DFT results

Task: estimate the PBE result for barium titanate (Amm2) (under biaxial strain of -2.4% in the (100) plane).
Answer: lattice constant a 4.044 Å, lattice constant b 5.659 Å, lattice constant c 5.710 Å, density 5.926 g/cm³, mean distance to the nearest neighbour 2.081 Å and shortest distance from Ti to its first shell of neighbours 1.866 Å
In experiments on BaTiO3 (Amm2), a = 3.99, b = 5.669, c = 5.682 Å (diffraction, on the paper's own axes). In experiments on unstrained BaTiO3 (P4mm), the density is 6.1 g/cm³ (filler, printed as specific gravity).

Task: estimate the PBE result for Ga2NP (P3m1) (+1% biaxial strain in the (0001) plane).
Answer: lattice constant a 3.589 Å, lattice constant c 5.880 Å, density 4.669 g/cm³, mean distance to the nearest neighbour 2.097 Å, shortest distance from Ga to its first shell of neighbours 1.979 Å and longest distance from Ga to its first shell of neighbours 2.384 Å

Task: estimate the PBE result for MnFe2CoNi8 (Pmm2) (under biaxial strain of -0.8% in the (010) plane).
Answer: lattice constant a 3.511 Å, lattice constant b 3.602 Å, lattice constant c 10.55 Å, density 8.653 g/cm³, mean distance to the nearest neighbour 2.471 Å and shortest distance from Co to its first shell of neighbours 2.433 Å

Task: estimate the r2SCAN result for PtNi3Si4 (Pm).
Answer: lattice constant a 5.235 Å, lattice constant b 3.401 Å, lattice constant c 5.720 Å, density 7.884 g/cm³, mean distance to the nearest neighbour 2.301 Å and β of the conventional cell 90.21 °

Q: What does PBE give for PbAs2S4 (Pnma)?
A: The lattice constant a is 9.467 Å, the lattice constant b is 3.758 Å, the lattice constant c is 18.53 Å, the density is 4.889 g/cm³, the mean distance to the nearest neighbour is 2.426 Å and the shortest distance from S to its first shell of neighbours is 2.283 Å.
When it is measured, a = 7.89, b = 4.19, c = 19.62 Å (diffraction, on the paper's own axes). When PbAs2S4 (sartorite, P21/c) is measured, the density is 4.98 g/cm³.

Q: What does PBE+D3(BJ) give for Sn2Pt2S7Se (P3m1) (under biaxial strain of -2.25% in the (0001) plane)?
A: The lattice constant a is 3.553 Å, the lattice constant c is 22.06 Å, the density is 6.411 g/cm³, the mean distance to the nearest neighbour is 2.479 Å, the shortest distance from Sn to its first shell of neighbours is 2.551 Å and the longest distance from Sn to its first shell of neighbours is 2.654 Å.

Q: What does PBEsol give for ordered In0.25Ga0.75P (R3m) (under biaxial strain of +1.6% in the (11-20) plane)?
A: The lattice constant a is 3.958 Å, the lattice constant c is 39.17 Å, the density is 4.253 g/cm³, the mean distance to the nearest neighbour is 2.394 Å, the shortest distance from P to its first shell of neighbours is 2.369 Å and the longest distance from P to its first shell of neighbours is 2.567 Å.

Task: estimate the PBEsol result for a 2D sheet of molybdenum disulfide.
Answer: lattice constant a 3.140 Å, mean distance to the nearest neighbour 2.391 Å, height between the outermost atoms 3.118 Å, shortest distance from S to its first shell of neighbours 2.391 Å and longest distance from S to its first shell of neighbours 2.391 Å

Q: What does PBE give for InGaN2 (Cm)?
A: The lattice constant a is 12.59 Å, the lattice constant b is 3.386 Å, the lattice constant c is 8.048 Å, the density is 6.391 g/cm³, the mean distance to the nearest neighbour is 2.019 Å and the β of the conventional cell is 104.9 °.

Q: What does PBE+D3(BJ) give for hafnium ditelluride (P-3m1) (+2.4% uniaxial strain parallel to [0001])?
A: The lattice constant a is 3.871 Å, the lattice constant c is 6.717 Å, the density is 8.261 g/cm³, the mean distance to the nearest neighbour is 2.873 Å, the shortest distance from Hf to its first shell of neighbours is 2.873 Å and the longest distance from Hf to its first shell of neighbours is 2.873 Å.
Measurements on unstrained HfTe2 (octahedral, P-3m1) find a = 3.949, c = 6.651 Å (metal-rich sample).

Task: estimate the PBEsol result for Gd2SiMoO8 (I-4) (+1.5% biaxial strain in the (001) plane).
Answer: lattice constant a 5.141 Å, lattice constant c 10.92 Å, density 6.518 g/cm³, mean distance to the nearest neighbour 1.834 Å, shortest distance from O to its first shell of neighbours 1.678 Å and longest distance from O to its first shell of neighbours 1.785 Å

Task: estimate the PBEsol result for α-gallium phosphate.
Answer: lattice constant a 4.924 Å, lattice constant c 11.11 Å, density 3.518 g/cm³ and mean distance to the nearest neighbour 1.588 Å
Experiment gives it a = 4.873, c = 11.032 Å (173 K, diffraction) and a density of 3570 kg/m³.

Q: What does PBE give for GaAl3B2N6 (P3m1)?
A: The lattice constant a is 2.979 Å, the lattice constant c is 14.54 Å, the density is 3.809 g/cm³ and the mean distance to the nearest neighbour is 1.735 Å.

Task: estimate the PBE result for HfZrTi2O8 (Pm).
Answer: lattice constant a 4.747 Å, lattice constant b 3.130 Å, lattice constant c 9.517 Å, density 5.795 g/cm³, mean distance to the nearest neighbour 2.001 Å and β of the conventional cell 90.06 °

Task: estimate the PBE+U result for AgMnTaO4 (P4_322).
Answer: lattice constant a 6.487 Å and lattice constant c 9.155 Å

Q: What does PBEsol give for Ti5Ge3 (P6_3/mcm) (under biaxial strain of +2% in the (0001) plane)?
A: The lattice constant a is 7.651 Å, the lattice constant c is 5.113 Å, the density is 5.859 g/cm³, the mean distance to the nearest neighbour is 2.599 Å, the shortest distance from Ge to its first shell of neighbours is 2.613 Å and the longest distance from Ge to its first shell of neighbours is 3.069 Å.
When unstrained Ti5Ge3 (Mn5Si3 type (D8_8), P63/mcm) is measured, a = 7.552, c = 5.234 Å (X-ray diffraction).

Task: estimate the PBE+U result for K2NiP2O7 (P21212).
Answer: lattice constant a 7.905 Å, lattice constant b 8.200 Å and lattice constant c 5.656 Å

Q: What does PBE give for InGaAsP (Pmc2_1)?
A: The lattice constant a is 4.125 Å, the lattice constant b is 7.159 Å, the lattice constant c is 6.768 Å, the density is 4.826 g/cm³ and the mean distance to the nearest neighbour is 2.461 Å.

Task: estimate the PBEsol result for Pb3S2Se (P-3m1).
Answer: lattice constant a 4.221 Å, lattice constant c 10.33 Å, density 7.965 g/cm³, mean distance to the nearest neighbour 2.971 Å, shortest distance from Pb to its first shell of neighbours 2.957 Å and longest distance from Pb to its first shell of neighbours 3.037 Å

Q: What does PBEsol give for NaPbAs (P4/nmm) (remark: doubtful)?
A: The lattice constant a is 4.976 Å and the lattice constant c is 7.180 Å.

Q: What does PBEsol give for Cu2NiSn (Amm2) (-2.4% uniaxial strain along [010])?
A: The lattice constant a is 4.279 Å, the lattice constant b is 5.302 Å, the lattice constant c is 9.304 Å, the density is 9.580 g/cm³, the mean distance to the nearest neighbour is 2.558 Å and the shortest distance from Cu to its first shell of neighbours is 2.494 Å.

Task: estimate the PBE result for La3Ti2N3O4 (I-4m2).
Answer: lattice constant a 3.946 Å, lattice constant c 20.78 Å, density 6.346 g/cm³, mean distance to the nearest neighbour 2.156 Å, shortest distance from Ti to its first shell of neighbours 1.930 Å and longest distance from Ti to its first shell of neighbours 1.990 Å

Task: estimate the PBE result for Sc3Ga2AlN6 (Cm) (+0.8% biaxial strain in the (100) plane).
Answer: lattice constant a 11.69 Å, lattice constant b 3.402 Å, lattice constant c 7.887 Å, density 4.141 g/cm³, mean distance to the nearest neighbour 1.995 Å and shortest distance from Sc to its first shell of neighbours 2.060 Å

Task: estimate the PBE+U result for VBiO2F2 (C2/c).
Answer: lattice constant a 12.18 Å, lattice constant b 5.100 Å, lattice constant c 5.809 Å and β of the conventional cell 103.3 °

Task: estimate the PBE+D3(BJ) result for ordered HfS0.5Se1.5 (P3m1) (-1.2% uniaxial strain parallel to [11-20]).
Answer: lattice constant a 3.682 Å, lattice constant c 12.03 Å, density 7.418 g/cm³, mean distance to the nearest neighbour 2.616 Å, shortest distance from Se to its first shell of neighbours 2.654 Å and longest distance from Se to its first shell of neighbours 2.679 Å

Task: estimate the PBE result for B2 CoFe (Pm-3m) (pressurized to 7.5 GPa).
Answer: lattice constant a 2.817 Å, density 8.523 g/cm³, mean distance to the nearest neighbour 2.440 Å and mean distance from the Co site to its 8 nearest neighbours 2.440 Å
Experiment gives CoFe (wairauite, Pm-3m) at ambient pressure a density of 8.23 g/cm³ (calculated from X-ray cell). Experiment gives CoFe (Pm-3m) at ambient pressure a = 2.856 Å.

Task: estimate the PBE result for hexagonal close-packed cadmium (under biaxial strain of -2% in the (0001) plane).
Answer: lattice constant a 2.975 Å, lattice constant c 5.769 Å, density 8.445 g/cm³, mean distance to the nearest neighbour 2.975 Å, shortest distance from Cd to its first shell of neighbours 2.975 Å and longest distance from Cd to its first shell of neighbours 3.357 Å
In the lab, unstrained Cd (hcp, P63/mmc) shows a = 2.979, c = 5.619 Å. In the lab, unstrained Cd (hexagonal, P63/mmc) shows a density of 8.65 g/cm³ (298 K).

Q: What does PBEsol give for ordered PbTe0.5S0.5 (R-3m) (-1% uniaxial strain parallel to [11-20])?
A: The lattice constant a is 4.353 Å, the lattice constant c is 21.39 Å, the density is 8.201 g/cm³, the mean distance to the nearest neighbour is 3.021 Å, the shortest distance from Pb to its first shell of neighbours is 2.966 Å and the longest distance from Pb to its first shell of neighbours is 3.187 Å.

Task: estimate the PBEsol result for Mn2ZnS3 (Immm) (remark: not the ground state).
Answer: lattice constant a 3.500 Å, lattice constant b 4.977 Å, lattice constant c 10.68 Å, density 4.848 g/cm³, mean distance to the nearest neighbour 2.486 Å and shortest distance from S to its first shell of neighbours 2.484 Å

Q: What does r2SCAN give for WCrO6 (P4/mmm)?
A: The lattice constant a is 5.231 Å, the lattice constant c is 3.743 Å, the density is 5.381 g/cm³, the mean distance to the nearest neighbour is 1.828 Å, the shortest distance from W to its first shell of neighbours is 1.871 Å and the longest distance from W to its first shell of neighbours is 1.897 Å.

Q: What does r2SCAN give for Y2ScIn3N6 (C2) (+1.6% uniaxial strain parallel to [001])?
A: The lattice constant a is 5.829 Å, the lattice constant b is 9.882 Å, the lattice constant c is 5.915 Å, the density is 6.786 g/cm³, the mean distance to the nearest neighbour is 2.313 Å and the shortest distance from N to its first shell of neighbours is 2.280 Å.

Task: estimate the PBE result for GaAl2BN4 (Pm) (pressurized to 6 GPa).
Answer: lattice constant a 4.816 Å, lattice constant b 2.988 Å, lattice constant c 5.230 Å, density 4.204 g/cm³, mean distance to the nearest neighbour 1.735 Å and shortest distance from N to its first shell of neighbours 1.556 Å